α-GeTe in R3m / PBEsol / elastic Debye temperature θD 252.8 K; vs experiment: Debye temperature 166 K (calorimetric, low-temperature limit)
RuWMo₂ in Fm-3m, no. 225, fixed TaWMo₂ cell / PBEsol / mean nearest-neighbour distance 2.743 Å / mean Ru-site bond distance (CN = 8) 2.743 Å
zinc selenide in Fm-3m, no. 225 / TPSS (remark: doubtful: it includes the strain energy of another functional's geometry) / energy relative to zinc blende 244.8 meV/atom
dicalcium nitride in R-3m, no. 166 / PBEsol (remark: without LO-TO splitting) / highest Γ-point phonon frequency 408 1/cm
K₄ZnAs₂ in R-3m, no. 166 / GLLB-SC / calculated E_gap 2.73 eV
zincblende cadmium sulfide in F-43m, no. 216, pressurized to 2 GPa / PBEsol on HSE06 bands+SOC / electron mobility averaged over all directions at 300 K 385.2 cm2/V·s / μh (300 K, directional average) 33.05 cm2/V·s; vs experiment: CdS (P63mc) at ambient pressure: hole mobility 0.005 m²/(V s) (300 K, pure); CdS (sphalerite, F-43m) at ambient pressure: electron mobility 20 cm²/(V s)
TiTaC2 in P4/mmm / LDA / DOS near EF (about ±0.2 eV) 0.290 states/eV per atom / mean carrier speed at the Fermi energy 6.867 10⁵ m/s
ditantalum silicide in I4/mcm, no. 140, pressurized to 8 GPa / LDA / DOS near EF (about ±0.2 eV) 0.546 states/eV per atom
AlB2-type magnesium diboride in P6/mmm, no. 191, pressurized to 10 GPa / LDA / atomic volume 8.7 Å³/atom; vs experiment: MgB2 (P6/mmm) at ambient pressure: volume 9.68 Å³/atom (diffraction)
CoTiAl₃ in P3m1, no. 156 / PET-OMat-S (machine-learned potential) / Hill shear modulus 52.84 GPa / Young's modulus (Voigt–Reuss–Hill average) 136.5 GPa / elastic stiffness constant C11 172.5 GPa / elastic stiffness constant C12 98.08 GPa / elastic stiffness constant C13 55.43 GPa / elastic stiffness constant C33 219.3 GPa
YAg2 in I4/mmm / PBEsol / DOS near EF (about ±0.2 eV) 0.409 states/eV per atom / mean carrier speed at the Fermi energy 5.721 10⁵ m/s / Hill shear modulus 33.25 GPa / Young's modulus (Voigt–Reuss–Hill average) 88.58 GPa / elastic stiffness constant C11 105.5 GPa / elastic stiffness constant C12 79.98 GPa
NbPt in P63/mmc / PBEsol / atomic volume 18.6 Å³/atom
VNbC₂ in P-6m2, no. 187 / PBEsol / resistivity ρ at 300 K 24.2 uOhm cm
InCu2Sn in P-6m2, on the lattice of AgCu2Sn / PBEsol / mean nearest-neighbour distance 2.520 Å / mean In-site bond distance (CN = 6) 2.647 Å
Al₃BN₄ in P6₃mc, no. 186 / PBEsol / Γ-point frequency of the computational cell's topmost phonon branch 874.9 1/cm / E_mix (ref. AlN and BN, both P63mc) 166.7 meV/atom
InAlN2 in R-3m / PW91 / atomic volume 10.7 Å³/atom